Cd3Hg2Se5 (I-4m2), +1% uniaxial strain along [100] by DFT (LDA) => cell volume per atom 27.9 Å3/atom
SnSi2Ge3 (P3m1) by HISS+SOC => cell volume per atom 23.2 Å3/atom
InBPSb (#160) by DFT-PBEsol => cell volume per atom 20.7 Å3/atom
Pd5SnGe (P4/mmm) by DFT-r2SCAN => cell volume per atom 16.1 Å3/atom
Hf<sub>2</sub>P<sub>2</sub>TeSe (#44) by DFT-HSE06 => cell volume per atom 19.8 Å3/atom
BeCu2SnS4 (I-42m) by r2SCAN+SOC => cell volume per atom 18.3 Å3/atom
YB2C2 (I4/mcm) by LAK => cell volume per atom 10.4 Å3/atom
CuZn<sub>2</sub>AlTe<sub>4</sub> (#121) by DFT-r2SCAN => cell volume per atom 28.0 Å3/atom
TiNbB<sub>4</sub> (#47), 1/1 superlattice by SevenNet-l3i5 (machine-learned potential) => cell volume per atom 9.0 Å3/atom
ZrVZn (#129), 2.5 GPa by SevenNet-0 (machine-learned potential) => cell volume per atom 16.6 Å3/atom
LuAg2In (I4/mmm) by HISS => cell volume per atom 20.5 Å3/atom
HgBe<sub>3</sub>S<sub>2</sub>Se<sub>2</sub> (#25), +1.6% isotropic strain within the (001) plane by DFT-PBEsol => cell volume per atom 18.2 Å3/atom
MgAgPdZn (F-43m) by rSCAN => cell volume per atom 15.6 Å3/atom
HgSe (#62), -1.5% isotropic strain within the (100) plane by HSE06+D3(BJ) => cell volume per atom 26.1 Å3/atom [measured: unstrained HgSe (F-43m): volume 28.15 Å³/atom (diffraction)]
D022 TaPd<sub>3</sub> (#139) by EAM (force field) => cell volume per atom 15.7 Å3/atom [measured: volume 15.01 Å³/atom (diffraction)]
Hf4Au4InGa3 (P-43m), at 4 GPa by DFT-HSE06 => cell volume per atom 20.1 Å3/atom